First-principles data

crystal & symmetry & case & method & remark & result & experiment \\
\hline
In$_{3}$PAsSb & Cm & - & PET-MAD-S 1.6+D3(BJ) (machine-learned potential) & - & shear modulus (Hill average) 24.31 GPa; Young's modulus (Hill average) 63.64 GPa & - \\
Ti$_{2}$Co$_{2}$NiSi$_{4}$ & P3m1 & +0.75% biaxial strain in the (11-20) plane & GGA-PBEsol & - & lattice constant a 3.758 Å; lattice constant c 10.21 Å; density 5.153 g/cm³; mean distance to the nearest neighbour 2.336 Å; shortest distance from Ni to its first shell of neighbours 2.327 Å; longest distance from Ni to its first shell of neighbours 2.514 Å & - \\
2H-Ag & - & - & GGA-PBEsol & - & bulk modulus 117 GPa & Ag (Fm-3m): bulk modulus 100.7 GPa (300 K) \\
MoP & P6$_{3}$/mmc & -1.5% biaxial strain in the (10-10) plane & PET-MAD-S 1.6 (machine-learned potential) & - & energy relative to the unstrained cell 9.906 meV/atom; mean in-plane stress, positive in tension -7.439 GPa & - \\
Zr$_{3}$CN & R3c & - & r²SCAN & - & density of states within about 0.2 eV of the Fermi level 0.719 states/eV per atom & - \\
Hf$_{2}$SnSiO$_{8}$ & I$\bar{4}$m2 & - & r²SCAN & - & volume 11.9 Å³/atom & - \\
BaSrF2Cl2 & Imma & -0.75% uniaxial strain along [001] & r²SCAN & - & lattice constant a 6.050 Å; lattice constant b 6.092 Å; lattice constant c 14.08 Å; density 4.272 g/cm³; mean distance to the nearest neighbour 2.737 Å; shortest distance from Cl to its first shell of neighbours 3.126 Å & - \\
BaPbHfZrO6 & Pmmm & +2% uniaxial strain along [010] & r²SCAN & doubtful & mean electron effective mass 0.71 m_e & - \\
TiTa & Pm$\bar{3}$m & - & revPBE & - & calculated band gap 0.00 eV & - \\
CrFe2Al & Fm-3m & - & r²SCAN & - & net magnetic moment 0.25 μB/atom & saturation moment per atom 0.3952 μB (2 K, SQUID) \\
TlCuNiO$_{2}$ & Pnma & - & r²SCAN & - & largest spin moment on one atom 1.130 μB & - \\
PtNi$_{3}$SiGe$_{3}$ & Pm & - & GGA-PBEsol & - & density of states within about 0.2 eV of the Fermi level 0.315 states/eV per atom & - \\